r²SCAN predicts that SrBiO3 (C2/c) has a ratio of bulk to shear moduli (K/G) of 2.29, a speed of sound (longitudinal) of 5.02 km s⁻¹, a transverse sound velocity of 2.64 km s⁻¹, a mean acoustic wave velocity of 2.95 km s⁻¹, a Debye temperature of 351 K and a minimum lattice thermal conductivity κ_min of 0.92 W/mK.

r²SCAN predicts that Au₂CuPd (P4/mmm) (remark: metallic, and in good metals electrons carry most of the heat) has a ratio of bulk to shear moduli (K/G) of 4.10, a speed of sound (longitudinal) of 3.78 km s⁻¹, a transverse sound velocity of 1.62 km s⁻¹, a mean acoustic wave velocity of 1.83 km s⁻¹, a Debye temperature of 219 K and a minimum lattice thermal conductivity κ_min of 0.63 W/mK.

r²SCAN gives Ca2Mg3Pd2 (C2/m) (remark: metallic, and in good metals electrons carry most of the heat) a ratio of bulk to shear moduli (K/G) of 2.18, a speed of sound (longitudinal) of 4.59 km s⁻¹, a transverse sound velocity of 2.45 km s⁻¹, a mean acoustic wave velocity of 2.74 km s⁻¹, a Debye temperature of 287 K and a minimum lattice thermal conductivity κ_min of 0.66 W/mK.

r²SCAN gives Zn₉Ag₂Sc (R-3m) (remark: metallic, and in good metals electrons carry most of the heat) a ratio of bulk to shear moduli (K/G) of 2.06, a speed of sound (longitudinal) of 4.54 km s⁻¹, a transverse sound velocity of 2.47 km s⁻¹, a mean acoustic wave velocity of 2.75 km s⁻¹, a Debye temperature of 330 K and a minimum lattice thermal conductivity κ_min of 0.86 W/mK.

r²SCAN gives LaBa₃Sb₂O₉ (P-3m1) (remark: metallic, and in good metals electrons carry most of the heat) a ratio of bulk to shear moduli (K/G) of 1.95, a speed of sound (longitudinal) of 5.60 km s⁻¹, a transverse sound velocity of 3.09 km s⁻¹, a mean acoustic wave velocity of 3.44 km s⁻¹, a Debye temperature of 407 K and a minimum lattice thermal conductivity κ_min of 1.0 W/mK.

r²SCAN gives Ta₂S₃ (P2₁/m) (remark: metallic, and in good metals electrons carry most of the heat) a ratio of bulk to shear moduli (K/G) of 1.80, a speed of sound (longitudinal) of 4.41 km s⁻¹, a transverse sound velocity of 2.49 km s⁻¹, a mean acoustic wave velocity of 2.77 km s⁻¹, a Debye temperature of 316 K and a minimum lattice thermal conductivity κ_min of 0.77 W/mK.

r²SCAN+rVV10 predicts that GaPtCa₂ (R3m) (remark: metallic, and in good metals electrons carry most of the heat) has a ratio of bulk to shear moduli (K/G) of 2.56, a speed of sound (longitudinal) of 3.13 km s⁻¹, a transverse sound velocity of 1.59 km s⁻¹, a mean acoustic wave velocity of 1.78 km s⁻¹, a Debye temperature of 173 K and a minimum lattice thermal conductivity κ_min of 0.38 W/mK.

r²SCAN+rVV10 predicts that SnMgAg₂Te₄ (I-4) has a ratio of bulk to shear moduli (K/G) of 3.40, a speed of sound (longitudinal) of 3.29 km s⁻¹, a transverse sound velocity of 1.51 km s⁻¹, a mean acoustic wave velocity of 1.71 km s⁻¹, a Debye temperature of 158 K and a minimum lattice thermal conductivity κ_min of 0.34 W/mK.

r²SCAN predicts that Ti₄Ca₃SrO₁₂ (Pm) has a ratio of bulk to shear moduli (K/G) of 1.80, a speed of sound (longitudinal) of 8.06 km s⁻¹, a transverse sound velocity of 4.56 km s⁻¹, a mean acoustic wave velocity of 5.07 km s⁻¹, a Debye temperature of 671 K and a minimum lattice thermal conductivity κ_min of 1.9 W/mK.

r²SCAN gives ZnCaF₄ (I4₁/amd) a ratio of bulk to shear moduli (K/G) of 4.88, a speed of sound (longitudinal) of 5.21 km s⁻¹, a transverse sound velocity of 2.09 km s⁻¹, a mean acoustic wave velocity of 2.37 km s⁻¹, a Debye temperature of 288 K and a minimum lattice thermal conductivity κ_min of 0.87 W/mK.

r²SCAN+U gives PdMnAgO₄ (Imma) a ratio of bulk to shear moduli (K/G) of 4.91, a speed of sound (longitudinal) of 5.38 km s⁻¹, a transverse sound velocity of 2.15 km s⁻¹, a mean acoustic wave velocity of 2.44 km s⁻¹, a Debye temperature of 316 K and a minimum lattice thermal conductivity κ_min of 1.0 W/mK.

r²SCAN predicts that LuV2Al20 (Fd-3m) (remark: metallic, and in good metals electrons carry most of the heat) has a ratio of bulk to shear moduli (K/G) of 1.58, a speed of sound (longitudinal) of 7.17 km s⁻¹, a transverse sound velocity of 4.21 km s⁻¹, a mean acoustic wave velocity of 4.66 km s⁻¹, a Debye temperature of 550 K and a minimum lattice thermal conductivity κ_min of 1.4 W/mK. In the lab, it shows a Debye temperature of 502 K (CeCr2Al20-type cubic, ceramic, calorimetric, heat capacity).

r²SCAN gives Zn₂PtPd (P4/mmm) (remark: metallic, and in good metals electrons carry most of the heat) a ratio of bulk to shear moduli (K/G) of 2.64, a speed of sound (longitudinal) of 4.59 km s⁻¹, a transverse sound velocity of 2.30 km s⁻¹, a mean acoustic wave velocity of 2.58 km s⁻¹, a Debye temperature of 319 K and a minimum lattice thermal conductivity κ_min of 0.88 W/mK.

r²SCAN gives Ag₂Mg₁₀Y (Fmmm) (remark: metallic, and in good metals electrons carry most of the heat) a ratio of bulk to shear moduli (K/G) of 1.66, a speed of sound (longitudinal) of 5.23 km s⁻¹, a transverse sound velocity of 3.02 km s⁻¹, a mean acoustic wave velocity of 3.36 km s⁻¹, a Debye temperature of 356 K and a minimum lattice thermal conductivity κ_min of 0.80 W/mK.

r²SCAN predicts that Ag₂F₃ (C2/c) has a ratio of bulk to shear moduli (K/G) of 4.39, a speed of sound (longitudinal) of 3.35 km s⁻¹, a transverse sound velocity of 1.40 km s⁻¹, a mean acoustic wave velocity of 1.58 km s⁻¹, a Debye temperature of 193 K and a minimum lattice thermal conductivity κ_min of 0.57 W/mK.

r²SCAN gives quaternary Heusler GaCoFeCr (remark: metallic, and in good metals electrons carry most of the heat) a ratio of bulk to shear moduli (K/G) of 1.56, a speed of sound (longitudinal) of 5.49 km s⁻¹, a transverse sound velocity of 3.23 km s⁻¹, a mean acoustic wave velocity of 3.58 km s⁻¹, a Debye temperature of 465 K and a minimum lattice thermal conductivity κ_min of 1.3 W/mK.

r²SCAN+rVV10 gives Cu2CdGeTeSe3 (Cm) a ratio of bulk to shear moduli (K/G) of 2.68, a speed of sound (longitudinal) of 4.03 km s⁻¹, a transverse sound velocity of 2.01 km s⁻¹, a mean acoustic wave velocity of 2.26 km s⁻¹, a Debye temperature of 233 K and a minimum lattice thermal conductivity κ_min of 0.54 W/mK.

r²SCAN gives Pt₄Rh₅ (I4/mmm) (remark: metallic, and in good metals electrons carry most of the heat) a ratio of bulk to shear moduli (K/G) of 2.29, a speed of sound (longitudinal) of 5.16 km s⁻¹, a transverse sound velocity of 2.71 km s⁻¹, a mean acoustic wave velocity of 3.03 km s⁻¹, a Debye temperature of 371 K and a minimum lattice thermal conductivity κ_min of 0.99 W/mK.

r²SCAN gives Al₅Ag₄Ca₂ (Fmmm) (remark: metallic, and in good metals electrons carry most of the heat) a ratio of bulk to shear moduli (K/G) of 1.92, a speed of sound (longitudinal) of 4.99 km s⁻¹, a transverse sound velocity of 2.77 km s⁻¹, a mean acoustic wave velocity of 3.08 km s⁻¹, a Debye temperature of 336 K and a minimum lattice thermal conductivity κ_min of 0.79 W/mK.

r²SCAN predicts that Zn₃Cu₂Hf (P6₃/mmc) (remark: metallic, and in good metals electrons carry most of the heat) has a ratio of bulk to shear moduli (K/G) of 2.53, a speed of sound (longitudinal) of 4.47 km s⁻¹, a transverse sound velocity of 2.28 km s⁻¹, a mean acoustic wave velocity of 2.55 km s⁻¹, a Debye temperature of 312 K and a minimum lattice thermal conductivity κ_min of 0.85 W/mK.

r²SCAN predicts that Ni2CuAuZn4 (R-3m) (remark: metallic, and in good metals electrons carry most of the heat) has a ratio of bulk to shear moduli (K/G) of 4.87, a speed of sound (longitudinal) of 4.32 km s⁻¹, a transverse sound velocity of 1.73 km s⁻¹, a mean acoustic wave velocity of 1.96 km s⁻¹, a Debye temperature of 250 K and a minimum lattice thermal conductivity κ_min of 0.79 W/mK.

r²SCAN predicts that Fr2Np2O7 (C2/m) has a ratio of bulk to shear moduli (K/G) of 2.70, a speed of sound (longitudinal) of 3.15 km s⁻¹, a transverse sound velocity of 1.57 km s⁻¹, a mean acoustic wave velocity of 1.76 km s⁻¹, a Debye temperature of 192 K and a minimum lattice thermal conductivity κ_min of 0.47 W/mK.

r²SCAN gives Cr₂Ca₂N₃ (C2/m) (remark: metallic, and in good metals electrons carry most of the heat) a ratio of bulk to shear moduli (K/G) of 1.73, a speed of sound (longitudinal) of 7.10 km s⁻¹, a transverse sound velocity of 4.06 km s⁻¹, a mean acoustic wave velocity of 4.51 km s⁻¹, a Debye temperature of 567 K and a minimum lattice thermal conductivity κ_min of 1.5 W/mK.

r²SCAN+U predicts that SnGa₂FeO₆ (P1) has a ratio of bulk to shear moduli (K/G) of 2.68, a speed of sound (longitudinal) of 6.70 km s⁻¹, a transverse sound velocity of 3.35 km s⁻¹, a mean acoustic wave velocity of 3.75 km s⁻¹, a Debye temperature of 509 K and a minimum lattice thermal conductivity κ_min of 1.5 W/mK.

r²SCAN predicts that Zn₆ScLa₅ (Immm) (remark: metallic, and in good metals electrons carry most of the heat) has a ratio of bulk to shear moduli (K/G) of 2.18, a speed of sound (longitudinal) of 3.60 km s⁻¹, a transverse sound velocity of 1.92 km s⁻¹, a mean acoustic wave velocity of 2.15 km s⁻¹, a Debye temperature of 219 K and a minimum lattice thermal conductivity κ_min of 0.49 W/mK.

r²SCAN gives InPd₄Sb₃ (Imm2) (remark: metallic, and in good metals electrons carry most of the heat) a ratio of bulk to shear moduli (K/G) of 3.56, a speed of sound (longitudinal) of 4.16 km s⁻¹, a transverse sound velocity of 1.88 km s⁻¹, a mean acoustic wave velocity of 2.12 km s⁻¹, a Debye temperature of 231 K and a minimum lattice thermal conductivity κ_min of 0.59 W/mK.

r²SCAN predicts that Sr6ZnGa (I4/mmm) (remark: metallic, and in good metals electrons carry most of the heat) has a ratio of bulk to shear moduli (K/G) of 1.46, a speed of sound (longitudinal) of 3.24 km s⁻¹, a transverse sound velocity of 1.94 km s⁻¹, a mean acoustic wave velocity of 2.15 km s⁻¹, a Debye temperature of 184 K and a minimum lattice thermal conductivity κ_min of 0.33 W/mK.

r²SCAN gives Al₄ZnPt₃Sr₂ (P-4m2) (remark: metallic, and in good metals electrons carry most of the heat) a ratio of bulk to shear moduli (K/G) of 3.96, a speed of sound (longitudinal) of 4.04 km s⁻¹, a transverse sound velocity of 1.75 km s⁻¹, a mean acoustic wave velocity of 1.98 km s⁻¹, a Debye temperature of 218 K and a minimum lattice thermal conductivity κ_min of 0.57 W/mK.

r²SCAN+rVV10 predicts that C₆H₁₈B₃Cl₆N₃Si₃ (R3c) has a ratio of bulk to shear moduli (K/G) of 1.90, a speed of sound (longitudinal) of 3.37 km s⁻¹, a transverse sound velocity of 1.87 km s⁻¹, a mean acoustic wave velocity of 2.09 km s⁻¹, a Debye temperature of 267 K and a minimum lattice thermal conductivity κ_min of 0.73 W/mK.

r²SCAN+rVV10 gives SnSb6Te10 (R-3m) a ratio of bulk to shear moduli (K/G) of 1.54, a speed of sound (longitudinal) of 3.10 km s⁻¹, a transverse sound velocity of 1.83 km s⁻¹, a mean acoustic wave velocity of 2.03 km s⁻¹, a Debye temperature of 189 K and a minimum lattice thermal conductivity κ_min of 0.37 W/mK.

r²SCAN predicts that TbPdGa2 (Cmcm) (remark: metallic, and in good metals electrons carry most of the heat) has a ratio of bulk to shear moduli (K/G) of 1.98, a speed of sound (longitudinal) of 4.43 km s⁻¹, a transverse sound velocity of 2.43 km s⁻¹, a mean acoustic wave velocity of 2.71 km s⁻¹, a Debye temperature of 306 K and a minimum lattice thermal conductivity κ_min of 0.74 W/mK.

r²SCAN predicts that K₃TiO₄F₃ (Cmcm) has a ratio of bulk to shear moduli (K/G) of 2.08, a speed of sound (longitudinal) of 4.84 km s⁻¹, a transverse sound velocity of 2.62 km s⁻¹, a mean acoustic wave velocity of 2.92 km s⁻¹, a Debye temperature of 350 K and a minimum lattice thermal conductivity κ_min of 0.91 W/mK.